Calculated properties

Formula; Symmetry; System; Method; Remark; Result; experimental value
CuNi3Ag2Sn2; Pmm2; -; r2SCAN meta-GGA; -; DOS within ~0.2 eV of EF 0.508 states/eV per atom; -
BAlAsSb; R3m, rhombohedral; -; AM05; -; theoretical VBM–CBM gap 0.7 eV; -
SnCs2Br4Cl2; I4/mmm, tetragonal; -; GGA-PBEsol; -; "isotropic shear modulus μ (Hill approximation) 6.13 GPa; polycrystalline Young's modulus (Hill) 15.48 GPa; elastic stiffness coefficient c11 20.56 GPa; elastic stiffness coefficient c12 4.69 GPa; elastic stiffness coefficient c13 7.61 GPa"; -
Ge; -; -; Tersoff (force field); -; "isotropic shear modulus μ (Hill approximation) 58.05 GPa; polycrystalline Young's modulus (Hill) 138.7 GPa; total energy with respect to the P63/mmc structure 0.00 meV atom⁻¹; Poisson's ratio (Hill) 0.195; Vickers hardness (empirical model) 8.765 GPa; vL (polycrystal) 5.361 km s⁻¹"; shear modulus = 55.3 GPa, Young's modulus = 133 GPa (polycrystal, 298 K), Poisson's ratio = 0.28, Vickers hardness = 780 kgf/mm² (diamond), longitudinal speed of sound = 5400 m/s (low frequency)
KLaHfRuO6; F-43m; -; GGA-PBEsol; -; "crystal density 7.271 g/cm3; average distance from each atom to its closest neighbor 2.134 angstrom; unit-cell edge length a 7.967 angstrom; ⟨d⟩ from the Ru site to its 6 NNs 1.953 angstrom"; -
Ruddlesden–Popper Ti3La2Na2O10; -; at 2 GPa; GGA-PBEsol; -; "unit-cell edge length a 3.815 angstrom; lattice parameter c 28.27 angstrom; crystal density 5.064 g/cm3; average distance from each atom to its closest neighbor 1.991 angstrom; d_min(O–first shell) 1.737 angstrom; longest center-to-vertex distance in the O coordination polyhedron 1.952 angstrom"; Ti3La2Na2O10 (I4/mmm) at ambient pressure: a = 3.836, c = 28.538 Å (powder XRD)
Al3NiRu2; Pmmm, orthorhombic; +2.25% uniaxial strain along [100]; PET-MAD-S 1.6 (machine-learned potential); -; "strain energy Es 4.468 meV atom⁻¹; uniaxial stress σ (positive in tension) 4.942 GPa"; -
VGeSi; Fdd2, orthorhombic; -; AM05; -; theoretical VBM–CBM gap 0.0 eV; -
Nb2TiWO8; Cm; +0.75% uniaxial strain along [001]; SevenNet-0 (machine-learned potential); -; "strain energy Es 0.114 meV atom⁻¹; uniaxial stress σ (positive in tension) 0.493 GPa"; -
ZnHgSe2; P3m1, trigonal; +2% biaxial strain in the (0001) plane, other dimensions held; r2SCAN meta-GGA; -; "strain energy Es 7.373 meV atom⁻¹; half-trace of the in-plane stress tensor (compression negative) 2.244 GPa"; -
Ir2CoSi6; P-3m1, trigonal; -1% uniaxial strain along [1-100]; optB86b-vdW; -; cell volume per atom 15 A^3/atom; -
Al2PAs; P3m1, trigonal; +3% uniaxial strain along [0001]; RPBE; -; "directionally averaged hole effective mass (harmonic mean) 0.331 m_e; strain energy Es 8.189 meV atom⁻¹; uniaxial stress σ (positive in tension) 3.868 GPa"; -
ScCu2AlO4; C2/m; +0.5% biaxial strain in the (001) plane; SevenNet-l3i5 (machine-learned potential); -; "strain energy Es 0.514 meV atom⁻¹; half-trace of the in-plane stress tensor (compression negative) 1.418 GPa"; -
AlHf; P-6m2, hexagonal; -; PET-OMat-S (machine-learned potential); without LO-TO splitting; top zone-centre optical mode 302 cm-1; -
Fe6CoMn; Pmm2, orthorhombic; at 4 GPa; GGA-PBE; -; cell volume per atom 10 A^3/atom; -
VTe2; -; sheet; GGA-PBE; -; largest atomic spin magnetic moment 1.080 μB; -
Sn8PdPt; C222, orthorhombic; -1% uniaxial strain along [100]; GGA-PBEsol; -; "unit-cell edge length a 6.354 angstrom; b 11.44 angstrom; lattice parameter c 6.410 angstrom; crystal density 8.919 g/cm3; average distance from each atom to its closest neighbor 2.780 angstrom; d_min(Sn–first shell) 2.778 angstrom"; -
Hf2SrBaO6; P4/mmm, tetragonal; +1.5% biaxial strain in the (110) plane; HSE06@PBE; -; theoretical direct band gap 5.516 eV; -
Ti3ZrO8; C222, orthorhombic; +1.5% uniaxial strain along [010]; rev-vdW-DF2; -; average electron effective mass 0.68 m_e; -
Ru2GeSi; P21, monoclinic; -0.8% uniaxial strain along [010]; GGA-PBE; -; "longest center-to-vertex distance in the Ru coordination polyhedron 2.981 angstrom; avg. transverse strain εT 0.298 %"; -
Al3B5N4P4; Cm, monoclinic; -4.5% uniaxial strain along [100]; PBE+D3(BJ); -; "longest center-to-vertex distance in the Al coordination polyhedron 2.392 angstrom; avg. transverse strain εT 0.832 %"; -
TaC; F-43m, cubic; -; PET-MAD-S 1.6 (machine-learned potential); -; bulk modulus B0 225 GPa; TaC (Fm-3m): bulk modulus = 330 GPa (298 K, isothermal)
Ge4Se3Te; Pm, monoclinic; -; DFT-LDA; doubtful: it relaxed to a cell whose proportions differ from the given one's by over 8%; formation energy -0.2 eV per atom; -
Ga3PAs2; Cc, monoclinic; -; GGA-PBEsol; -; total energy with respect to the Imm2-ordered phase -0.619 meV atom⁻¹; -
Ge5SnN8; Pm, monoclinic; -0.5% biaxial strain in the (100) plane; GGA-PBE; doubtful; directionally averaged hole effective mass (harmonic mean) 4.325 m_e; -
Sn4AuPdSb4; C222, orthorhombic; +2.4% uniaxial strain along [010]; GGA-PBE; -; theoretical VBM–CBM gap 0.0 eV; -
ScPt3; Pm-3m; on the lattice of ScGa3; GGA-PBE; without LO-TO splitting; top zone-centre optical mode 169 cm-1; -
VOF3; P21/c, monoclinic; -; PBE+D3(BJ); -; cell volume per atom 14 A^3/atom; volume = 13.02 Å³/atom (183 K, diffraction)
hcp Ni; -; -; MEAM (force field); -; cell volume per atom 11 A^3/atom; Ni (Fm-3m): volume = 10.94 Å³/atom (diffraction)
Ga2InN3; I-4m2, tetragonal; +2% biaxial strain in the (001) plane, other dimensions held; GFN1-xTB (tight binding); without LO-TO splitting; top zone-centre optical mode 448 cm-1; -
CoV2BC; Pnnm, orthorhombic; -; GGA-PBE; -; cell volume per atom 9 A^3/atom; -
Al8As7Sb; Pm, monoclinic; +1% biaxial strain in the (001) plane; GGA-PBEsol; -; "unit-cell edge length a 9.767 angstrom; b 4.092 angstrom; lattice parameter c 9.588 angstrom; crystal density 3.741 g/cm3; average distance from each atom to its closest neighbor 2.478 angstrom; d_min(Sb–first shell) 2.605 angstrom"; -